DFT results

According to DFT-r2SCAN, AgBaGe$_{3}$ (I4mm, tetragonal) has a resistivity times mean free path, ρλ (along c) of 92.40 10⁻¹⁶ Ω m².
At the DFT-r2SCAN level, AsGeMgP (I2$_{1}$2$_{1}$2$_{1}$, orthorhombic) shows an energy of formation of -0.38 eV/atom.
At the TPSS level, BaN$_{3}$W (C2/m, monoclinic) shows a calculated smallest direct gap of 1.284 eV.
At the TASK level, B2AsP (P-4m2) shows a calculated band gap of 1.39 eV.
At the DFT (LDA) level, S$_{2}$Sc$_{3}$Se (Immm, orthorhombic) (remark: without LO-TO splitting) shows a top optical phonon of 350 cm-1.
At the PET-OMAD-S (machine-learned potential) level, tantalum monoarsenide (I4$_{1}$md, tetragonal) (at a pressure of 8 GPa) (remark: without LO-TO splitting) shows a top optical phonon of 286 cm-1. When TaAs (I41md) is measured, the highest zone-centre phonon is 261 cm⁻¹ (at room temperature, by polarised Raman scattering, on a single crystal).
At the rVV10 level, SrPb3O4 (I4mm) shows a mean electron mass of 0.46 m_e.
At the DFT-r2SCAN level, I$_{6}$InLaRb$_{2}$ (R3, rhombohedral) (at a pressure of 1 GPa) shows a lattice constant a of 8.972 Å, a lattice constant c of 20.06 Å, a density of 4.225 g/cm³, a mean distance to the nearest neighbour of 3.255 Å and a mean distance from the La site to its 6 nearest neighbours of 3.152 Å.
According to DFT-HSE06, Cu$_{6}$MoZn (P4/mmm, tetragonal) has a lowest optical phonon at the zone centre (negative if imaginary) of 116.7 cm⁻¹.
According to DFT-PBEsol, Mg$_{4}$NiRh (I422, tetragonal) has a volume of 17.5 Å³/atom.
At the DFT-PBEsol level, HgPb$_{3}$SeTe$_{3}$ (Amm2, orthorhombic) shows an energy of formation of -0.30 eV/atom.
At the r2SCAN+D3(BJ) level, gallium(I) chloride (Cmcm, orthorhombic) (ε_[001] = +0.8%, uniaxial) (remark: doubtful: it relaxed to a cell whose proportions differ from the given one's by over 8%; without LO-TO splitting) shows a top optical phonon of 328 cm-1.
At the DFT-PBEsol level, K$_{3}$ORb$_{3}$S$_{2}$ (Fmm2, orthorhombic) (remark: without LO-TO splitting) shows a top optical phonon of 360 cm-1.
According to DFT-PBEsol, Ag$_{2}$GeTe$_{4}$Zn (I$\bar{4}$, tetragonal) has an energy of formation of -0.12 eV/atom.
According to GAM, Pt$_{2}$SnSrZn (I$\bar{4}$m2, tetragonal) (remark: without LO-TO splitting) has a top optical phonon of 145 cm-1.
At the DFT-PBEsol level, In2SbTe (P4/mmm) shows an elastic Debye temperature of 201.3 K.